Computed values

formula & space group & case & experiment & method & remark & result \\
\hline
RuCo$_{3}$Sc$_{2}$ & R$\bar{3}$m & ISPIN = 1 & - & r2SCAN & - & G 64.1 GPa; Young's modulus E 172 GPa \\
Hf$_{2}$FeCuO$_{6}$ & P$\bar{1}$ & - & - & r2SCAN+U & - & total magnetic moment per atom 0.00 μ_B/atom \\
Sc2TiO5 & Pmmn & - & - & r2SCAN+rVV10 & - & total magnetic moment per atom 0.00 μ_B/atom \\
FeY$_{2}$S$_{4}$ & P$\bar{1}$ & - & - & r2SCAN+rVV10 & - & heat of formation -1.85 eV atom⁻¹ \\
willemite (Zn$_{2}$SiO$_{4}$) & - & - & - & G₀W₀@r2SCAN, before the exciton & - & one-shot GW bandgap before subtracting the exciton binding energy 5.89 eV \\
AlCd$_{2}$AsS$_{2}$ & Pmn2$_{1}$ & - & - & r2SCAN+rVV10 & - & G 24 GPa; Young's modulus E 63 GPa \\
Ir$_{3}$Ga$_{2}$ScFe$_{6}$O$_{18}$ & P$\bar{3}$1m & - & - & HSE06 & - & theoretical E$_{gap}$ 1.15 eV \\
PtIn2Se5 & C2/c & - & - & r2SCAN+rVV10 & - & total magnetic moment per atom 0.00 μ_B/atom \\
Sn$_{2}$ScO$_{3}$F & Cm & - & - & r2SCAN & - & heat of formation -2.42 eV atom⁻¹ \\
CuCd3Os4O14 & C2 & - & - & r2SCAN+U & the magnetic order is undecided & largest atom-resolved magnetic moment 1.14 μ_B; magnetisation μ$_{0M}$ 0.04 T; modulus of the electron spin polarization P(E$_{F}$) 49 % \\
Nb$_{4}$TaOs$_{3}$K$_{8}$O$_{24}$ & P4/mmm & - & - & r2SCAN & - & total magnetic moment per atom 0.00 μ_B/atom \\
GaCuGeP$_{3}$ & P1 & - & - & r2SCAN+rVV10 & - & total magnetic moment per atom 0.00 μ_B/atom \\
NbCrF$_{6}$ & I4/mmm & - & - & r2SCAN+U & - & theoretical E$_{gap}$ 0.93 eV \\
LiNa$_{2}$KGe$_{2}$Si$_{2}$ & Pnma & - & - & r2SCAN & - & heat of formation -0.20 eV atom⁻¹ \\
Ag$_{2}$Ca & Imma & - & formation enthalpy = -72.31 kJ/mol (KHg2 type, solution calorimetry) & r2SCAN+rVV10 & - & heat of formation -0.26 eV atom⁻¹ \\
Ba(IO3)2 & P-3 & - & - & r2SCAN & - & V/N 18.9 Å3/atom \\
GeWO$_{5}$ & P2$_{1}$/c & - & - & r2SCAN+rVV10 & - & heat of formation -2.06 eV atom⁻¹ \\
NiSb2Te5 & P-1 & - & - & r2SCAN+rVV10 & - & total magnetic moment per atom 0.00 μ_B/atom \\
MgLiCsH$_{4}$ & Pm & - & - & r2SCAN & - & heat of formation -0.35 eV atom⁻¹ \\
WMn$_{3}$O$_{6}$ & P2$_{1}$/c & - & WMn3O6 (R-3): volume = 11.96 Å³/atom (diffraction) & a learned potential, on a structure that the potential relaxed and DFT didn't & - & V$_{MLIP}$ (MLIP-relaxed geometry, not DFT-relaxed) 10.98 Å3/atom; formation energy from a machine-learning potential on its own relaxed structure without DFT relaxation -2.169 eV atom⁻¹; MLIP energy above competing phases (MLIP-relaxed structure, no DFT relaxation) 25 meV per atom \\
KAuTe & P63/mmc & - & volume = 30.36 Å³/atom (diffraction) & r2SCAN+rVV10 & - & V/N 30.3 Å3/atom \\
NdFeTe3 & P-1 & - & - & r2SCAN+rVV10 & - & heat of formation -0.89 eV atom⁻¹ \\
Sc$_{2}$MgSiN$_{4}$ & P2$_{1}$/m & - & - & r2SCAN & - & density ρ 3.60 g/cc; E$_{coh}$ per atom 5.67 eV atom⁻¹ \\
Al$_{4}$CrMo & Pmmm & - & - & r2SCAN & - & incompressibility 115 GPa \\